Calculated properties

Experimentally, CoPd (alloy, Fm-3m) has a saturation moment per atom of 1.165 μB (magnetic induction). CoPd [P4/mmm] (spins alternating (001) planes) was studied in DFT-PBEsol, where its net moment equals 0.00 μB per atom. Within r2SCAN+rVV10, CoFeMo4B4 [P4/m] ((110) plane strained biaxially by +2%) is found to have a net moment of 0.37 μB per atom. Within BLYP, Mn2CaSb2 [P-3m1] ((0001) plane strained biaxially by -0.8%) is found to have a net moment of 0.00 μB per atom. NbVS2Se2 [P3m1] (same cell size and shape as MoNbS2Se2) was studied in PBE+D3(BJ), where its net moment equals 0.15 μB per atom. Within DFT-PBE, Ta2Co3Ge [P63/mmc] is found to have a net moment of 0.00 μB per atom. Cu2F3 [R-3c] was studied in revPBE, where its net moment equals 0.20 μB per atom. Within DFT (LDA), CuAsF4 [Cmmm] (at 12 GPa) is found to have a net moment of 0.00 μB per atom. Within DFT-r2SCAN, Mn2SeO6 [P42/mnm] is found to have a net moment of 0.89 μB per atom. Rh8Eu2SrB6 [Fmmm] was studied in PBE+U, where its net moment equals 0.82 μB per atom. FeRb2CsO3 [C2/m] was studied in PBE+U, where its net moment equals 0.00 μB per atom. Cu3Au-type Zn3Mn was studied in DFT-PBEsol (remark: not the ground state), where its net moment equals 0.57 μB per atom. Cu2Co [I4/mmm] was studied in rSCAN, where its net moment equals 0.59 μB per atom. Within DFT-PBE, Cu2Ni4PtCo [P3m1] (pressurized to 2.5 GPa) is found to have a net moment of 0.55 μB per atom. TiRuO4 [P21/c] (at 2.5 GPa) was studied in BLYP, where its net moment equals 0.04 μB per atom. Fe5Mn [P-3m1] ((0001) plane strained biaxially by +1.5%) was studied in DFT-r2SCAN, where its net moment equals 2.60 μB per atom. Within DFT-PBE, Ni5Co4Fe2Mn [Pmm2] is found to have a net moment of 1.48 μB per atom. NbFeLiO4 [Imma] (+1.5% shear deformation between [100] and [010]) was studied in vdW-DF-C09, where its net moment equals 0.57 μB per atom. VTiNa6O7 [Pc] was studied in PBE+U, where its net moment equals 0.07 μB per atom. FeScLa2O6 [R-3] was studied in DFT-PBE, where its net moment equals 0.50 μB per atom. MnO [R-3m] was studied in DFT-r2SCAN, where its net moment equals 0.00 μB per atom. Fe5Co [P-3m1] was studied in DFT-r2SCAN, where its net moment equals 2.53 μB per atom. Within DFT-PBEsol, NbTiO4 [I-4m2] (uniaxially strained by +0.8% along [110]) is found to have a net moment of 0.09 μB per atom. Within HSE03, FeAgF4 [Cmmm] is found to have a net moment of 0.00 μB per atom. Within DFT-PBE, NiCo2Nb [P4/mmm] (remark: doubtful) is found to have a net moment of 0.83 μB per atom. Within LAK, NbCrHfN3 [I4mm] is found to have a net moment of 0.38 μB per atom. VKOS [Pmm2] (same cell size and shape as KVOSe) was studied in DFT-PBEsol, where its net moment equals 0.50 μB per atom. As measured, unstrained Fe0.2Co0.8 (alloy) has a saturation moment per atom of 1.95 μB. Within SCAN, FeCo4 [C2/m] (+3% uniaxial strain along [100]) is found to have a net moment of 1.95 μB per atom. Within DFT-PBE, ordered FeSe0.5Te0.5 [P-6m2] is found to have a net moment of 1.11 μB per atom. Within DFT-PBEsol, Ga3Ti2Hf3 [P63/mcm] ((0001) plane strained biaxially by -1.6%) is found to have a net moment of 0.09 μB per atom. Ca3MnO4 [C2/m] was studied in LDA+U, where its net moment equals 0.62 μB per atom. Within DFT-PBEsol, Au2MnBa [P4/mmm] ((110) plane strained biaxially by -1%) is found to have a net moment of 1.05 μB per atom. 1T-CrSe2 was studied in DFT-PBEsol, where its net moment equals 0.74 μB per atom.